* GaN5 (Cm): HSE06 computed band gap 4.64 eV
* scandia (R3̄c): HSE06 computed band gap 6.03 eV [experiment: Sc2O3 (Ia-3): band gap 6.3 eV]
* CsSiI₃ (R3m): r2SCAN+rVV10 computed band gap 0.44 eV
* Pt2Sn2SeS (P21): HSE06 computed band gap 0.77 eV
* B1 zinc sulphide: HSE06 computed band gap 0.73 eV [experiment: ZnS (β (cubic)): band gap 3.6 eV (direct)]
* CaGa2O4 (P21/m): HSE06 computed band gap 5.08 eV
* Cu2CdSiS4 (Pmc21): HSE06 computed band gap 2.32 eV [experiment: Cu2CdSiS4 (wurtz-stannite, Pmn21): band gap 2.45 eV (300 K, indirect)]
* Ti₂IrCuGe₂ (titanium iridium copper germanide) (I4̄2d): HSE06 computed band gap 0.52 eV
* Cd₂SiTe₄ (I4̄): r2SCAN+rVV10 computed band gap 1.47 eV
* LaAgZnTeO₆ (P2₁): HSE06 computed band gap 2.87 eV
* TiVB₄ (titanium vanadium boride) (P6/mmm): r2SCAN computed band gap 0.00 eV
* YIn₁₁N₁₂ (yttrium indium nitride) (Cm): r2SCAN+rVV10 computed band gap 0.43 eV
* rock-salt germanium monosulfide (Fm3̄m): r2SCANh computed band gap 0.08 eV [experiment: GeS (Pnma): band gap 1.8 eV (300 K)]
* LiAl4O5(OH)3 (Pm): HSE06 computed band gap 7.40 eV
* Sr₂CdBiAs (strontium cadmium bismuth arsenide) (Cmc2₁): r2SCAN+rVV10 computed band gap 0.61 eV
* SbAsTe₃ (C2/m): HSE06 computed band gap 0.49 eV
* K₂NaAgAl₄S₈ (P2₁/c): HSE06 computed band gap 3.87 eV
* Ra₆TmAc(BO₃)₆ (R3̄): r2SCAN (remark: 4f levels left out) computed band gap 4.59 eV
* AlSbAs₂ (Pnma): HSE06 computed band gap 0.93 eV
* Si₁₉As₄ (P3m1): r2SCANh computed band gap 1.13 eV
* LaOS (Cmce): HSE06 computed band gap 2.50 eV [experiment: optical gap 2.56 eV (the onset of absorption within the sulphur pairs, at an unstated temperature, by diffuse reflectance, on a powder)]
* Cd₄Te₃Se (Pmm2): HSE06 computed band gap 1.39 eV
* CuBS₂ (Pna2₁): r2SCAN computed band gap 2.40 eV [experiment: CuBS2 (I-42d): band gap 3.61 eV (powder, UV-Vis diffuse reflectance)]
* ZnAl₂SnN₄ (zinc aluminum tin nitride) (P4̄2m): DD-r2SCANH with spin-orbit coupling computed band gap 3.31 eV